First-principles data

Ni$_{6}$AlGe (space group P4/mmm) / r²SCAN / E$_{form}$ -0.3 eV atom⁻¹
Ag$_{2}$CuPO$_{4}$ (space group P1) / HSE / computed smallest direct gap 2.22 eV / computed band gap with SOC 1.60 eV
alpha-GeTe (space group R3m) / r2SCAN+rVV10 / density 6.12 g/cm³ / formation energy ΔE$_{cp}$ relative to the most competing phases 24 meV atom⁻¹ / E$_{coh}$ 3.33 eV atom⁻¹ [experiment: density = 6.14 g/cm³, cohesive energy = 589 kJ/mol (heats of formation)]
rock-salt SnTe (space group Fm$\bar{3}$m) / r2SCAN+rVV10 / shear modulus G 31.8 GPa / Young's modulus (Y) 78 GPa [experiment: shear modulus = 20.8 GPa (isotropic average of measured elastic constants), Young's modulus = 51.2 GPa (ultrasonic pulse echo)]